Simulation summary

Task: estimate the PBEsol0 result for the InScAl2O6 (001) surface [P2_1/c] (film thickness 5.1 Å).
Answer: calculated lowest direct band-gap energy E_dir 4.450 eV

Q: What does PBEsol give for the InBNP (11-20) surface [R3m] (film thickness 5.1 Å) (remark: doubtful: it includes the strain energy of another functional's geometry)?
A: The E_surf is 1.19 J/m2.

Q: What does r²SCAN give for cubic BAs [F-43m]?
A: The volume per atom is 13.7 Å³/atom.
In the lab, BAs (F-43m) shows a volume of 13.63 Å³/atom (diffraction).

Q: What does HSE06@PBE give for the (11-20) surface of InGaAlN3 [P3m1] (9.9 Å film)?
A: The electron affinity (EA) is 4.19 eV.

Task: estimate the PBE result for Mg substituting for Al in Ga3AlN2As2 [P3m1] (1 in 4).
Answer: a-axis length 3.596 Å, lattice parameter c 12.31 Å, mean distance between the dopant and the closest atom 2.000 Å and relative change in volume per atom -0.147 %

Q: What does PBE+D3(BJ) give for neutral antisite selenium on the tungsten sublattice (Se_W) (site 3 of 4) in ordered WS0.75Se1.25 [P3m1] (vs. pure elements, 36 atoms/cell)?
A: The formation enthalpy is 4.94 eV.

Task: estimate the PBEsol result for a nanosheet of ordered GeAs0.5P0.5 (remark: doubtful: it includes the strain energy of another functional's geometry).
Answer: ΔEf 0.03 eV per atom

Q: What does PBE give for neutral interstitial nitrogen (N_i) in beta-Si3N4 [P6_3/m] (28-atom supercell, Si-rich conditions) (remark: doubtful: it includes the strain energy of another functional's geometry)?
A: The formation enthalpy is 7.27 eV.

Q: What does PBE give for a silver-on-iridium substitution (Ag_Ir) in IrRh2 [P-3m1] (-1.6% biaxial strain in the (0001) plane (cubic {111}), 11.1% Ag substitution)?
A: The a-axis length is 2.675 Å, the lattice parameter c is 6.740 Å, the average bond length at the dopant site (12 nearest neighbors) is 2.732 Å and the relative change in volume per atom is 0.352 %.

Q: What does PBE give for the PdHfO3 (11-20) surface [R-3] (film thickness 11.0 Å) (remark: doubtful: the cells may differ in a second way, such as a distortion that only some of them made, so their differences needn't come from the stated change)?
A: The E_surf is -0.38 J/m2.

Task: estimate the vdW-DF-cx result for the ordered Cd0.25Hg0.25Zn0.5S (11-20) surface [P3m1] (film thickness 4.0 Å).
Answer: electron affinity (EA) 3.42 eV

Q: What does PET-OMat-S (machine-learned potential) give for ordered LiGaTe0.5Se1.5 [Fmm2]?
A: The transverse elastic wave velocity in the polycrystal is 2.014 km/s and the Debye temperature from elastic constants is 228.0 K.